Calculated properties

According to r²SCAN, a substitutional lead impurity at the aluminum site (next to 6 Al, 2 Cu, 1 Mo and 3 W) in W3MoCu2Al10 (P4/mmm) (1 out of 20) has a density of electronic states g(E) within roughly 0.4 eV on either side of the Fermi level of 0.188 states/eV per atom.
At the HSE12s level, Ti substituting for Zr (site 1 of 3) in HfZr3Sn2N2 (P3m1) (1 in 12) (remark: doubtful) shows a density of electronic states g(E) within roughly 0.4 eV on either side of the Fermi level of 0.421 states/eV per atom.
At the PET-OMat-S (machine-learned potential) level, a neutral gallium-site vacancy (5-fold site) in SrZnGa2Sn (Imm2) (25-atom cell, μ_i = μ_i(pure element)) shows an E_f of 0.8 eV.
According to PBEsol, a (100)-oriented surface of Nb2Al3 (C2/m) (3.5 Å thick) has a density of electronic states g(E) within roughly 0.2 eV on either side of the Fermi level of 0.674 states/eV per atom.
At the HSE06 level, the (10-11) surface of YCr2O6 (P-31m) (12.7 Å film) shows an electron affinity (EA) of 4.9 eV.
At the LDA level, Y2ScAu (Imm2) shows a computed electronic band gap of 0.0 eV.
At the HSE06 level, neutral platinum on the arsenic site (6-fold site) in BaPt2As2 (I4/mmm) (30-atom cell, μ_i = μ_i(pure element)) (remark: doubtful: it includes the strain energy of another functional's geometry) shows an E_f of 1.1 eV.
At the r²SCAN level, a substitutional phosphorus impurity at the arsenic site (5-fold site) in HfZrGe2As2 (P4mm) (1 out of 8) shows a ΔE_sub of -0.1 eV.
According to r²SCAN, a neutral Sc-on-Pt antisite (site 1 of 2) in MgScPt4Si2 (Amm2) (24-atom cell) has a density of electronic states g(E) within roughly 0.4 eV on either side of the Fermi level of 0.362 states/eV per atom.
At the HSE06 level, the (100) surface of alpha-V2O5 (Pmmn) (7.1 Å film) shows an electron affinity (EA) of 5.1 eV. Experimentally, V2O5 (Pmmn) has an electron affinity of 6.46 eV.
According to rev-vdW-DF2, Ga8Se3S5 (Cm) has a heat of formation of -0.7 eV per atom.
At the SCAN level, Mg4Ge2SnSiN8 (C2) shows an electron band mass of 0.25 m0.
At the PBEsol level, CsNaPtAs2 (Cmcm) shows a lowest zone-centre optic mode frequency (negative when imaginary) of 43.98 1/cm.
According to HSE06, a (11-20)-oriented surface of LaAu2ZnGa2 (P-3m1) (8.7 Å thick) has a density of electronic states g(E) within roughly 0.2 eV on either side of the Fermi level of 0.510 states/eV per atom.
According to PBEsol, Se substituting for O in Sc3IrO (Cmcm) (1 in 6) has a ΔE_sub of 4.5 eV.
At the HSE06 level, a 2D sheet of La2GeI2 (R-3m) (2-layer stack) shows an electron affinity (EA) of 4.4 eV.
According to r2SCAN+rVV10, VPd5 (Cmmm) (remark: doubtful: it includes the strain energy of another functional's geometry) has a heat of formation of -0.2 eV per atom.
At the HSE06 level, a substitutional tin impurity at the titanium site in L10 TiAl (1 out of 16) (remark: doubtful: it includes the strain energy of another functional's geometry) shows a ΔE_sub of 0.9 eV.
According to LDA, Se4TeO (C2) has a direction-averaged hole mass m_h (harmonic mean) of 0.427 m0.
At the r²SCAN level, a neutral Y vacancy (site 2 of 3) in Y5Rh2Sn (Fmmm) (32-atom cell) shows an avg. 1NN radial relaxation around the defect (+ outward, − inward) of 0.227 angstrom and a maximum host-atom displacement of 0.715 angstrom.
According to r²SCAN, the (110) surface of Mg4In3 (Immm) (7.8 Å film) has a mean distance to the closest neighbouring atom of 3.097 angstrom, a distance between the top and bottom atomic planes of the slab of 5.383 angstrom and a shortest interatomic distance of 3.074 angstrom.
According to r²SCAN, a substitutional silver impurity at the titanium site (site 3 of 3) in Ta4Ti3C7 (R3m) (Ag doping level: 16.7%) has a ΔV/V (per-atom volumes) of 2.198 %.
According to LDA, neutral oxygen in an interstitial position in Ga2Al5As7 (Imm2) (28-atom cell, μ_i = μ_i(pure element)) (remark: doubtful: it includes the strain energy of another functional's geometry) has an E_f of -2.1 eV.
At the PET-OMAD-S (machine-learned potential) level, Ti2WAl9 (Fmmm) shows a v_t (polycrystal) of 4.322 km/s and an elastic Debye temperature θ_D of 573.2 K.
At the PBEsol level, a substitutional gold impurity at the silver site in TiAg2Al9 (P4/mmm) (1 out of 8) shows a density of electronic states g(E) within roughly 0.4 eV on either side of the Fermi level of 0.408 states/eV per atom.
At the r²SCAN level, La3Al2I2 (P-1) shows a cell parameter a of 4.352 angstrom, a lattice parameter b of 10.23 angstrom and a lattice constant c of 11.33 angstrom.
At the PBEsol level, the (010) surface of CaNi2In2 (C2/m) (8.0 Å film) shows a WF of 3.8 eV.
At the PBEsol level, a neutral tellurium-site vacancy (site 2 of 2) in Y8SiBi3Te4 (R-3m) (periodic cell with 32 atoms) shows a density of electronic states g(E) within roughly 0.4 eV on either side of the Fermi level of 0.390 states/eV per atom.
At the PBEsol level, tetragonal Fe2B (I4/mcm) shows a net spin magnetization integrated over the cell of 25.99 μ_B and a highest spin magnetic moment among all atomic sites of 1.692 μ_B. Experimentally, it has an ordered moment of 1.9 μB (tetragonal CuAl2-type, for Fe).
According to PBEsol, a substitutional palladium impurity at the platinum site (next to 4 Pt and 8 Ti) in Ti5Pt3 (Cmmm) (1 out of 12) has a density of electronic states g(E) within roughly 0.4 eV on either side of the Fermi level of 1.280 states/eV per atom.
According to r2SCAN+rVV10, I substituting for Se in 2H-TaSe2 (P63/mmc) (1 in 16) (remark: doubtful: the cells may differ in a second way, such as a distortion that only some of them made, so their differences needn't come from the stated change) has a density of electronic states g(E) within roughly 0.4 eV on either side of the Fermi level of 0.486 states/eV per atom.
According to LDA, a neutral indium-site vacancy in MgIn2Se4 (P-42m) (28-atom cell, μ_i = μ_i(pure element)) (remark: doubtful: it includes the strain energy of another functional's geometry) has an E_f of 3.7 eV.